formula, space group, case, functional, result
NbNiB3, Cmcm, -, r2SCAN meta-GGA, D_calc 6.93 g cm⁻³; energy relative to competing phases 41 meV per atom; cohesive energy Ec 6.47 eV/atom; electronic DOS g(EF) 0.45 per eV per atom
Y4Zn3Al, Pmmm, -, r2SCAN meta-GGA, volume per atom 22.9 Å³ per atom
ZrGe7Si16S48, C2, -, r²SCANh, volume per atom 23.0 Å³ per atom
InGa28Al3O48, P1, -, r²SCANh, formation energy per atom -2.21 eV/atom
Th2Ge, I4/mcm, -, r2SCAN meta-GGA, elongation of the Wulff shape 1; flatness of the equilibrium crystal shape 1.07; fractional area of the dominant set of symmetry-equivalent faces on the Wulff polyhedron 42 %; area-weighted mean surface energy from the Wulff construction 1.35 J/m2; formation energy of a 5 nm nanoparticle -0.345 eV/atom; equilibrium crystal shape (ECS) sphericity Ψ 0.97
V6MnGa(11-26) surface, R-3m, -, r2SCAN meta-GGA, surface energy σ 2.58 J/m2
Ti2ReOs(311) surface, Fm-3m, -, r²SCAN+rVV10, workfunction 4.01 eV
Y2GeO2, I4/mmm, -, r²SCAN+rVV10, D_calc 5.02 g cm⁻³; energy relative to competing phases 190 meV per atom; cohesive energy Ec 6.40 eV/atom; electronic DOS g(EF) 0.35 per eV per atom
Pb2TeO5, C2/c, -, r2SCAN meta-GGA, modulus of elasticity in shear 35 GPa; elastic modulus (E) 92 GPa
TiNbRu2(211) surface, Fm-3m, -, r²SCAN+rVV10, workfunction 3.95 eV
SmUN2, P4/mmm, -, r2SCAN meta-GGA, B0 152 GPa
TaS, P-6m2, (21-31) surface, r²SCAN+rVV10, surface energy σ 1.04 J/m2
ZnGeTeO6, P312, -, "a hybrid's calculation of manganese's light (HSE06 ΔSCF on r²SCAN+U's structure, scaled to measurement)", Mn²⁺ photoluminescence (PL) energy 2.05 eV
HgGa4Sb4Te, R3m, start: r²SCAN, G0W0@r²SCAN, "minimum direct gap from r²SCAN-based G₀W₀ 0.46 eV; Eg,dir − Eg (G0W0 on r2SCAN) 0.00 eV"
Hf3Te2, P-3m1, -, r²SCAN+rVV10, D_calc 10.35 g cm⁻³; energy relative to competing phases 442 meV per atom; cohesive energy Ec 5.28 eV/atom; electronic DOS g(EF) 0.89 per eV per atom
InPS4, I-4, -, r²SCAN+rVV10, modulus of elasticity in shear 14 GPa; elastic modulus (E) 37 GPa